DFT results

In the lab, PtTe2 (P-3m1) shows a volume of 24.43 Å³/atom (diffraction). 1T-PtTe₂ was studied in LDA, where its cell volume per atom equals 24.1 Å³ per atom.
MgTe (space group P6₃mc) was studied in LDA, where its cell volume per atom equals 32.8 Å³ per atom.